First-principles data

Within SCAN+rVV10, an isolated sheet of CaPS₃ in R-3, #148 (3 layers) is found to have an ionization energy of 7.13 eV. Within TASK, a (001) film of CdHgTe2 (about 12 Å thick (on the ordered crystal's own axes), with S for the outermost Te) is found to have an ionization energy of 4.93 eV. Within r2SCAN+rVV10, the (110) face of Ni₂AgAl₃ intermetallic in P4/mmm, #123 (6.1 Å film) is found to have a density of states within about 0.2 eV of the Fermi level of 0.345 states/eV per atom. Measurements on undoped SnTiO3 (R-3) find a band gap of 1.82 eV (powder, diffuse reflectance). A substitutional Cu impurity at the Sn site (Cu_Sn) in tetragonal SnTiO₃ (1 in 8) was studied in DFT-r2SCAN, where its calculated widest gap near the Fermi level equals 0.653 eV and its calculated gap between filled and empty levels equals 0.653 eV. Within DFT-HSE06, the (10-10) face of zinc lead fluoride ZnPbF₆ in R-3, #148 (4.6 Å film) is found to have an electron affinity of 8.10 eV. Within DFT-r2SCAN, the potassium thallium silver hydride K₂TlAgH₄ in Imm2, #44 is found to have an electron effective mass of 0.47 electron masses. Within optB86b-vdW, Zr substituting for La in LaCuO3 in Ama2 (1 in 8) (remark: doubtful: it includes the strain energy of another functional's geometry) is found to have a substitution energy of -0.54 eV. Within DFT-HSE06, the strontium calcium gold phosphide Sr₃CaAu₂P₂ in Cm, #8 is found to have a mean distance from Sr to its 6 nearest neighbours of 3.186 Å and a mean distance from Ca to its 6 nearest neighbours of 3.100 Å. The (11-20) face of lithium strontium phosphide LiSrP in P-6m2, #187 (6.4 Å film) was studied in SevenNet-0 (machine-learned potential), where its surface energy equals 0.83 J/m². Ca2MgNi2 in Immm was studied in DFT-PBEsol, where its bulk modulus equals 52 GPa. La₂PtPd₂ intermetallic in Immm, #71 was studied in DFT-PBEsol (remark: without LO-TO splitting), where its highest zone-center phonon equals 177 cm⁻¹. A substitutional Se impurity at the N site (Se_N) in ZnCN₂ in C2, #5 (1 in 16) was studied in DFT (LDA), where its net spin moment of the cell equals 1 μB and its largest spin moment on one atom equals 0.234 μB. An isolated sheet of YSI in Pmmn, #59 (1 layer) was studied in rVV10, where its ionization energy equals 6.66 eV. Co2AlSi in P21 was studied in DFT (LDA), where its magnetic moment equals 0.07 μB per atom. Within DFT-r2SCAN, a neutral Cu vacancy in Heusler HfCu2Al in Fm-3m (32-atom cell, from the pure elements) is found to have a formation energy of 0.66 eV. Within DFT-PBEsol, K₂MnGeF₆ in R-3, #148 is found to have a formation energy of -2.42 eV per atom. When GaAs0.75Sb0.25 (alloy, F-43m) is measured, the band gap is 1.08 eV (film, 300 K, photoemission). Within DFT-r2SCAN, Sn substituting for As (site 1 of 2) in Ga4As3Sb in Pmm2 (1 in 12) is found to have a calculated widest gap near the Fermi level of 0.377 eV and a calculated gap between filled and empty levels of 0.000 eV. The (100) face of SrMgIn₃ intermetallic in I-4m2, #119 (9.3 Å film) was studied in HISS (remark: doubtful), where its density of states within about 0.2 eV of the Fermi level equals 0.357 states/eV per atom. Within DFT-r2SCAN, a neutral Se vacancy (site 2 of 4) in a sheet of Hf3TiSe8 (36-atom cell, from the pure elements) is found to have a formation energy of 2.33 eV. A substitutional Pb impurity at the As site (Pb_As) (site 2 of 2) in ordered NbAs₀.₂₅P₀.₇₅ in Pm, #6 (1 in 4) was studied in DFT-r2SCAN, where its lattice constant a equals 6.759 Å, its lattice constant b equals 3.409 Å, its lattice constant c equals 12.05 Å, its mean distance from the doped site to its 6 nearest neighbours equals 2.740 Å and its change in volume per atom equals 1.733 %. Within DFT (LDA), the (0001) face of CrRh₂ intermetallic in P6₃/mmc, #194 (19.1 Å film) is found to have a work function of 4.92 eV. the copper silver molybdenum telluride Cu₃AgMo₂Te₈ in F222, #22 was studied in r2SCANh (remark: doubtful: it includes the strain energy of another functional's geometry), where its energy of mixing from Cu2MoTe4 and Ag2MoTe4 in the P-42m structure equals 0.501 meV/atom. Within DFT-PBEsol, the yttrium rhodium nickel silicide YRh₂NiSi₂ in Imma, #74 is found to have a density of states within about 0.4 eV of the Fermi level of 0.405 states/eV per atom. Within DD-RSH-CAM, the scandium zinc rhodium oxide ScZnRhO₄ in Imma, #74 is found to have a calculated widest gap near the Fermi level of 4.077 eV and a calculated gap between filled and empty levels of 4.077 eV.